Computed values

1. AuPt2La6 (space group P-31m, #162): PET-OMat-S (machine-learned potential) (remark: without LO-TO splitting) ω_max(Γ) 126 cm^-1
2. Ni7Co (space group I4/mmm, #139): EAM (force field) (remark: without LO-TO splitting) ω_max(Γ) 319 cm^-1
3. LiGeBiSe3 (space group P3m1, #156): DFT-PBEsol (remark: without LO-TO splitting) ω_max(Γ) 248 cm^-1
4. Mo2Hf3C3N2 (space group I4/mmm, #139): DFT-PBEsol (remark: without LO-TO splitting) ω_max(Γ) 677 cm^-1
5. In2Ag3 (space group P-3m1, #164): DFT (LDA) (remark: without LO-TO splitting) ω_max(Γ) 184 cm^-1
6. AlRuCrHf (space group F-43m, #216): SevenNet-0 (machine-learned potential) (remark: without LO-TO splitting) ω_max(Γ) 296 cm^-1
7. Hg4SSe3 (space group Pmm2): PET-OMat-S+D3(BJ) (machine-learned potential) (remark: without LO-TO splitting) ω_max(Γ) 238 cm^-1
8. SnCdPb2Te4 (space group R3m, #160): PET-OMat-S (machine-learned potential) (remark: without LO-TO splitting) ω_max(Γ) 129 cm^-1
9. ordered Y2Te0.75Se0.25 (space group Amm2, #38): DFT-r2SCAN (remark: without LO-TO splitting) ω_max(Γ) 202 cm^-1
10. LaYAl2O6 (space group Imm2): DFT-PBEsol (remark: without LO-TO splitting) ω_max(Γ) 750 cm^-1
11. wurtzite CdO, uniaxial strain ε = +2% along [11-20]: AM05 (remark: without LO-TO splitting) ω_max(Γ) 423 cm^-1; vs experimental value: unstrained CdO (rocksalt, Fm-3m): highest zone-centre phonon = 262 cm⁻¹ (infrared measurements)
12. Ni5Fe2Cr (space group I4/mmm, #139): SevenNet-0 (machine-learned potential) (remark: without LO-TO splitting) ω_max(Γ) 289 cm^-1
13. YLuO3 (space group R-3c): DFT-PBEsol (remark: without LO-TO splitting) ω_max(Γ) 653 cm^-1
14. SnNiRhLaSb (space group P4/nmm, #129): PET-OMat-S (machine-learned potential) (remark: without LO-TO splitting) ω_max(Γ) 237 cm^-1
15. TiV3C3 (space group R3m): PET-MAD-S 1.6 (machine-learned potential) (remark: without LO-TO splitting) ω_max(Γ) 693 cm^-1
16. K2NbVS4 (space group P-6m2): SevenNet-0 (machine-learned potential) (remark: without LO-TO splitting) ω_max(Γ) 381 cm^-1
17. Au7Nb (space group Fm-3m, #225): WC (remark: without LO-TO splitting) ω_max(Γ) 173 cm^-1
18. UO2Cl2 (space group R-3m, #166): rVV10 (remark: without LO-TO splitting) ω_max(Γ) 908 cm^-1
19. Al2AgCu4 (space group R3m): SevenNet-0 (machine-learned potential) (remark: without LO-TO splitting) ω_max(Γ) 338 cm^-1
20. ScFeBi2O6 (space group P4/mmm, #123): MACE-MPA-0 (machine-learned potential) (remark: without LO-TO splitting) ω_max(Γ) 660 cm^-1
21. Ag2GeSSe2 (space group Cmc2_1, #36): PET-OMAD-S (machine-learned potential) (remark: without LO-TO splitting) ω_max(Γ) 332 cm^-1
22. ordered Cd0.375Zn0.625Te (space group R3m, #160): PET-OMAD-S+D3(BJ) (machine-learned potential) (remark: without LO-TO splitting) ω_max(Γ) 205 cm^-1
23. Cd6BeS7 (space group R3, #146): DFT-PBEsol (remark: without LO-TO splitting) ω_max(Γ) 493 cm^-1
24. Ga4CuPd3La2 (space group P-4m2, #115): PET-OMAD-S (machine-learned potential) (remark: doubtful: it relaxed to a cell whose proportions differ from the given one's by over 8%; without LO-TO splitting) ω_max(Γ) 215 cm^-1
25. C6H4S4 (space group P2_1/c, #14): PET-MAD-S 1.6+D3(BJ) (machine-learned potential) (remark: without LO-TO splitting) ω_max(Γ) 3224 cm^-1
26. GaHf6Si (space group P-6m2, #187): PET-OMAD-S (machine-learned potential) (remark: without LO-TO splitting) ω_max(Γ) 241 cm^-1
27. SnZrSc6O2 (space group Cm, #8): MACE-MPA-0 (machine-learned potential) (remark: without LO-TO splitting) ω_max(Γ) 429 cm^-1
28. Cr2HfN (space group Cmmm, #65): SevenNet-l3i5 (machine-learned potential) (remark: without LO-TO splitting) ω_max(Γ) 610 cm^-1
29. SnPb4STe4 (space group I4/mmm, #139): PET-OMAD-S (machine-learned potential) (remark: without LO-TO splitting) ω_max(Γ) 202 cm^-1
30. YAgCuCd (space group F-43m): DFT-PBEsol (remark: without LO-TO splitting) ω_max(Γ) 177 cm^-1
31. AuPdSb4 (space group P4/mmm, #123): DFT-PBEsol (remark: without LO-TO splitting) ω_max(Γ) 147 cm^-1
32. MnFe3C4 (space group Pmm2): DFT (LDA) (remark: without LO-TO splitting) ω_max(Γ) 773 cm^-1